DFT results

PET-OMAD-S (machine-learned potential) predicts that W2CrO9 [P-3m1] has a bulk modulus of 224 GPa.

PBE+U gives monoclinic europium copper manganese arsenide (Eu2Cu9Mn3As7) [Pm, monoclinic] a lattice constant a of 9.930 Å, a lattice constant b of 4.021 Å, a lattice constant c of 9.933 Å and a β of the conventional cell of 120.0 °.

DFT (PBE) gives argutite (GeO2) (+4.5% [100]/[001] shear strain) a lowest optical phonon at the zone centre (negative if imaginary) of 150.3 cm⁻¹.

DFT (PBE) predicts that zincblende CdO has a volume of 17.2 Å³ per atom. Measurements on CdO (Fm-3m) find a volume of 12.95 Å³/atom (diffraction).

DFT (PBE) predicts that orthorhombic tridymite (SiO2) [C222_1, orthorhombic] (+2.4% [100] uniaxial strain, lateral dimensions fixed) has a lowest optical phonon at the zone centre (negative if imaginary) of 27.85 cm⁻¹, a mean electronic relative permittivity of 2.163 and a long-wavelength refractive index (mean over directions) of 1.471. Experimentally, unstrained SiO2 (amorphous) has an electronic permittivity of 2.25. Experimentally, unstrained SiO2 (quartz, P3121) has a refractive index of 1.544 (at 589 nm, birefringent).

DFT (LDA) predicts that rhombohedral niobium bromide (Nb3Br8) [R-3m, rhombohedral] (under biaxial strain of +1% in the (0001) plane) has a volume of 24.6 Å³ per atom. Experimentally, unstrained Nb3Br8 (R-3m) has a volume of 25.64 Å³/atom (diffraction).

PET-OMat-S (machine-learned potential) predicts that rhombohedral LiNbO3 [R3c, rhombohedral] (under biaxial strain of -1.5% in the (11-20) plane) has an energy relative to the unstrained cell of 3.654 meV/atom and a mean in-plane stress, positive in tension of -3.560 GPa.

WC predicts that orthorhombic niobium molybdenum vanadium sulfide (NbMoV2S8) [Pmmm, orthorhombic] (remark: doubtful) has a magnetic moment of 0.03 μB per atom.

HSE06@PBE gives trigonal cesium rubidium bromide (Cs5RbBr6) [P-3m1, trigonal] a calculated smallest direct gap of 5.531 eV.

SevenNet-0 (machine-learned potential) gives TiSiN2O [Cc] (+1% uniaxial strain along [001]) an energy relative to the unstrained cell of 0.554 meV/atom and a uniaxial stress, positive in tension of 1.233 GPa.

DFT (LDA) predicts that tetragonal MoB (-2.4% biaxial strain parallel to (001), zero out-of-plane strain) has a mean distance to the nearest neighbour of 2.032 Å, a shortest distance from B to its first shell of neighbours of 1.815 Å and a longest distance from B to its first shell of neighbours of 1.815 Å.

DFT (r2SCAN) predicts that orthorhombic titanium molybdenum nitride (Ti3MoN2) [Imm2, orthorhombic] (-1.5% uniaxial strain parallel to [001]) has a longest distance from N to its first shell of neighbours of 2.106 Å and a mean transverse strain of 0.384 %.